Calculated properties

- Ni2NpGe2 (space group I4/mmm): SevenNet-l3i5 (machine-learned potential) (remark: not the ground state) atomic volume 16.3 Å³/atom
- Zr5TaGe4 (space group P4/m): PET-OMAD-S (machine-learned potential) ΔEf -0.85 eV per atom
- CuCaO2 (space group Cmmm), +3% biaxial strain in the (010) plane: HISS atomic volume 12.2 Å³/atom
- Yb2CN2Cl2 (space group C2/m): optB86b-vdW+U+SOC (remark: 4f levels left out) hole eff. mass (directional harmonic avg.) 1.422 mₑ
- V4IrNi3 (space group R-3m): r²SCAN (remark: doubtful) total magnetic moment per atom 0.31 μB per atom
- GdRbSeS (space group P2/m): r²SCAN0 calculated bandgap 3.52 eV
- SnGe4Si7 (space group P3m1), +3% biaxial strain in the (0001) plane, other dimensions held: HSE calculated lowest direct band-gap energy E_dir 0.444 eV
- C2H7N3O2 (space group P-1): LDA hole eff. mass (directional harmonic avg.) 3.694 mₑ
- PdZrSc2 (space group P4/mmm): LDA electronic DOS in a window of about ±0.2 eV centered on the Fermi energy 1.155 states/eV per atom, average vF 2.927 10⁵ m/s
- r-BN (space group R3m), at 3 GPa: HSE calculated bandgap 5.25 eV; vs measured: BN (3-layer polytype, R3m) at ambient pressure: optical gap 5.95 eV (8 K, micro-photoluminescence)
- HfTaSe3Te (space group P3m1): rVV10 frequency of the lowest Γ-point optical mode (negative values denote imaginary frequencies) 21.88 1/cm
- Cu3Lu3SeS5 (space group P31m), +4.5% shear strain between [1-100] and [11-20]: HSE (remark: doubtful) average electron effective mass 0.62 mₑ
- NbRu3 (space group I4/mmm), -3.6% uniaxial strain along [001]: GGA-PBEsol atomic volume 14.2 Å³/atom
- Ba4Hf3S10 (space group I4/mmm), +1.2% shear strain between [100] and [001]: HSE calculated lowest direct band-gap energy E_dir 1.775 eV
- B2Al4P3Sb3 (space group P-4m2): PET-MAD-S 1.6+D3(BJ) (machine-learned potential) frequency of the lowest Γ-point optical mode (negative values denote imaginary frequencies) 55.53 1/cm
- Cd6SSe4Te (space group P3m1): HSE electronic DOS in a window of about ±0.4 eV centered on the Fermi energy 0.082 states/eV per atom
- V2MgB6 (space group P6/mmm): vdW-DF-cx electronic DOS in a window of about ±0.2 eV centered on the Fermi energy 0.258 states/eV per atom
- ScLaO2Se (space group Cmcm), +2.4% uniaxial strain along [100]: r²SCAN atomic volume 18.3 Å³/atom
- MoNiCuAl (space group P4mm), +2% biaxial strain in the (100) plane: GGA-PBEsol calculated bandgap 0.00 eV
- Pd6CoIn2 (space group C2/m), on the lattice of Pd6AuIn2: GGA-PBEsol total magnetic moment per atom 0.23 μB per atom
- Al6N3P2As (space group Pmm2), at 4 GPa: r²SCAN a 3.080 angstrom, lattice constant b 4.696 angstrom, lattice parameter c 9.977 angstrom, crystallographic density Dx 3.921 g/cm3, mean NN distance 2.126 angstrom, shortest center-to-vertex distance in the Al coordination polyhedron 1.956 angstrom
- CaMgPH (space group R-3m): MACE-MPA-0+D3(BJ) (machine-learned potential) G_VRH 40.34 GPa, isotropic Young's modulus in the Voigt–Reuss–Hill (VRH) scheme 96.37 GPa, C11 111.1 GPa, C12 38.04 GPa, C13 25.04 GPa, C33 82.82 GPa
- SbInO3 (space group Pnma): GGA-PBEsol average electron effective mass 0.62 mₑ
- Mg4MnSTe4 (space group I-4): evGW@r²SCAN calculated bandgap 3.76 eV